Calculated properties

| Compound | Symmetry | System | Method | Remark | Result | experiment |
|---|---|---|---|---|---|---|
| LaMnGe | No. 129 | under uniaxial strain of +2% in the [001] direction | r²SCAN | doubtful: it relaxed to a cell whose proportions differ from the given one's by over 8% | N(E) within ~0.2 eV of E_F 0.510 states/eV per atom; electron spin polarization in an energy window around E_F -62.23 %; highest spin moment of any atom 4.078 μ_B; m_L (most magnetic element) 0.006 μ_B; energy relative to the unstrained structure 1.407 meV atom⁻¹; uniaxial stress σ (positive in tension) 0.895 GPa | unstrained LaMnGe (P4/nmm): ordered moment 2.41 μB (for Mn, 280 K, neutron powder diffraction) |
| NiAs-type ScTe | P63/mmc | -2.4% uniaxial strain along [11-20], other dimensions held | r²SCAN | - | N(E) within ~0.2 eV of E_F 0.751 states/eV per atom; energy relative to the unstrained structure 4.721 meV atom⁻¹; uniaxial stress σ (positive in tension) -2.523 GPa | - |
| La2Hg6SiGe | No. 38 | - | r²SCAN+SOC | - | N(E) within ~0.2 eV of E_F 0.298 states/eV per atom | - |
| ZrWCoSi2 | No. 119 | - | LDA | - | N(E) within ~0.2 eV of E_F 0.916 states/eV per atom; electron spin polarization in an energy window around E_F -30.99 %; highest spin moment of any atom 0.737 μ_B | - |
| Ti3Nb2Ru3 | No. 65 | - | PBEsol | - | N(E) within ~0.2 eV of E_F 0.702 states/eV per atom | - |
| Mg4In4Al | No. 8 | - | r²SCAN | - | N(E) within ~0.2 eV of E_F 0.404 states/eV per atom | - |
| HfZrNi2Au | No. 65 | (001) plane strained biaxially by +2%, remaining dimensions unchanged | LDA | doubtful | N(E) within ~0.2 eV of E_F 0.638 states/eV per atom | - |
| hexagonal WC | - | under uniaxial strain of -2.4% in the [1-100] direction | HSE06 | - | N(E) within ~0.2 eV of E_F 0.082 states/eV per atom; energy relative to the unstrained structure 13.93 meV atom⁻¹; uniaxial stress σ (positive in tension) -18.21 GPa | - |
| LaAu5 | P6/mmm | - | LDA | - | N(E) within ~0.2 eV of E_F 0.480 states/eV per atom | - |
| LaNiO3 | Pm-3m | - | r²SCAN | - | N(E) within ~0.2 eV of E_F 0.231 states/eV per atom; total energy with respect to the R-3c structure 12.60 meV atom⁻¹ | - |
| CuMn2GeO6 | No. 146 | - | r²SCAN | - | N(E) within ~0.2 eV of E_F 0.523 states/eV per atom; electron spin polarization in an energy window around E_F 100 %; highest spin moment of any atom 4.203 μ_B | - |
| AgCd | Pm-3m | +1.5% biaxial strain in the (001) plane | WC | - | N(E) within ~0.2 eV of E_F 0.253 states/eV per atom; Fermi-surface average of v_F 15.17 10⁵ m/s; mean in-plane stress (negative in compression) 0.085 GPa | - |
| CsCl-type CoSi | Pm-3m | -3% biaxial strain in the (001) plane | PBEsol | - | N(E) within ~0.2 eV of E_F 0.551 states/eV per atom; Fermi-surface average of v_F 3.782 10⁵ m/s; electron spin polarization in an energy window around E_F -13.44 %; highest spin moment of any atom 0.450 μ_B; mean in-plane stress (negative in compression) -0.414 GPa | - |
| LiSmS2 | No. 166 | - | PBEsol | - | N(E) within ~0.2 eV of E_F 2.211 states/eV per atom; Fermi-surface average of v_F 0.550 10⁵ m/s; electron spin polarization in an energy window around E_F 100 %; Hill shear modulus 24.56 GPa; E_Hill 62.56 GPa; elastic stiffness constant C11 93.43 GPa | - |
| ordered Ge0.5Si3.5C | No. 44 | - | PBEsol | - | N(E) within ~0.2 eV of E_F 0.093 states/eV per atom | - |
| Pt2Au3 | No. 166 | at 2 GPa | WC | - | N(E) within ~0.2 eV of E_F 0.461 states/eV per atom | - |
| HfTa2Fe3 | P4/mmm | on the lattice of NbTa2Fe3 | WC | - | N(E) within ~0.2 eV of E_F 0.746 states/eV per atom; electron spin polarization in an energy window around E_F 67.99 %; highest spin moment of any atom 0.985 μ_B | - |
| rutile VO2 | - | under uniaxial strain of -1.2% in the [110] direction | vdW-DF-cx | - | N(E) within ~0.2 eV of E_F 0.504 states/eV per atom; electron spin polarization in an energy window around E_F 95.12 %; highest spin moment of any atom 1.021 μ_B | - |
| ε-Fe | - | under uniaxial strain of +2% in the [1-100] direction | PBEsol | - | N(E) within ~0.2 eV of E_F 1.183 states/eV per atom; Fermi-surface average of v_F 3.658 10⁵ m/s; energy relative to the unstrained structure 6.318 meV atom⁻¹; uniaxial stress σ (positive in tension) 9.993 GPa | - |
| AlSbSe4 | No. 10 | - | optB88-vdW | - | N(E) within ~0.2 eV of E_F 0.421 states/eV per atom | - |
| TiCu5 | No. 216 | uniaxial ε_[110] = +1.5%, ε_⊥ = 0 | BEEF-vdW | - | N(E) within ~0.2 eV of E_F 0.716 states/eV per atom; energy relative to the unstrained structure 1.703 meV atom⁻¹; uniaxial stress σ (positive in tension) 2.951 GPa | - |
| MgPd3Cu2 | No. 164 | (10-10) plane strained biaxially by +4.5%, remaining dimensions unchanged | AM05 | - | N(E) within ~0.2 eV of E_F 0.232 states/eV per atom | - |
| ScAu6Bi | P4/mmm | - | HSE06 | - | N(E) within ~0.2 eV of E_F 0.326 states/eV per atom | - |
| Hf2IrPtCu2Al2 | P-4m2 | on the lattice of Ti2IrPtCu2Al2 | optB88-vdW | - | N(E) within ~0.2 eV of E_F 0.482 states/eV per atom | - |